Formula & Space group & Case & Theory & Remark & Result & lab value \\
\hline
D022 Al$_3$Nb & - & +1% uniaxial strain along [110] & DFT (PBEsol) & - & density of states within about 0.2 eV of the Fermi energy 0.134 states/eV per atom; Drude plasma energy ħω_p averaged over directions 1.661 eV; orientation-averaged ρλ product 68.93 10⁻¹⁶ Ω m²; E(ε) − E(0) 1.484 meV atom⁻¹; σ$_{uniaxial}$ (tensile > 0) 2.988 GPa & - \\
hexagonal close-packed Li & - & +1.5% uniaxial strain along [0001] & DFT (PBE) & - & density of states within about 0.2 eV of the Fermi energy 0.485 states/eV per atom; average Fermi velocity 7.829 10⁵ m/s; Drude plasma energy ħω_p averaged over directions 6.574 eV; ab-plane unscreened plasma frequency 6.631 eV; Drude plasma frequency for light polarized along c 6.459 eV; orientation-averaged ρλ product 9.587 10⁻¹⁶ Ω m² & unstrained Li (Im-3m): plasma energy 6.4 eV (by fitting optical data), plasma energy 6.4 eV (Drude fit to optical data) \\
TiNbN2 & P-6m2 & on the lattice of TiMoN2 & DFT-LDA & - & density of states within about 0.2 eV of the Fermi energy 0.558 states/eV per atom; average Fermi velocity 2.648 10⁵ m/s & - \\
Pt2In3 & P-3m1 & - & DFT (PBEsol) & - & density of states within about 0.2 eV of the Fermi energy 0.234 states/eV per atom; Drude plasma energy ħω_p averaged over directions 5.250 eV; ab-plane unscreened plasma frequency 5.735 eV; Drude plasma frequency for light polarized along c 4.114 eV; orientation-averaged ρλ product 18.28 10⁻¹⁶ Ω m²; ρλ perpendicular to the c-axis 15.57 10⁻¹⁶ Ω m² & - \\
PdTe2 & P-3m1 & +1.6% biaxial strain in the (0001) plane, other dimensions held & DFT (PBEsol) & - & density of states within about 0.2 eV of the Fermi energy 0.467 states/eV per atom; average Fermi velocity 6.747 10⁵ m/s; Drude plasma energy ħω_p averaged over directions 5.562 eV; ab-plane unscreened plasma frequency 5.792 eV; Drude plasma frequency for light polarized along c 5.069 eV; orientation-averaged ρλ product 13.06 10⁻¹⁶ Ω m² & PdTe2 (P-3m1): plasma energy 4.5 eV (roughly, in the basal plane, at a low temperature, from the optical conductivity's spectral weight, on a single crystal); unstrained PdTe2 (P-3m1): plasma energy 4.5 eV (in the basal plane, 10 K, infrared reflectivity) \\
Nb3Sb & Pm-3n & - & DFT (PBEsol) & doubtful & density of states within about 0.2 eV of the Fermi energy 0.485 states/eV per atom & - \\
ZrHf$_2$C$_2$N & No. 164 & - & r2SCAN meta-GGA & - & density of states within about 0.2 eV of the Fermi energy 0.152 states/eV per atom & - \\
α-Pt$_2$Si & - & - & r2SCAN meta-GGA & - & density of states within about 0.2 eV of the Fermi energy 0.235 states/eV per atom; average Fermi velocity 11.15 10⁵ m/s; Drude plasma energy ħω_p averaged over directions 7.415 eV; ab-plane unscreened plasma frequency 6.199 eV; Drude plasma frequency for light polarized along c 9.385 eV; orientation-averaged ρλ product 10.88 10⁻¹⁶ Ω m² & - \\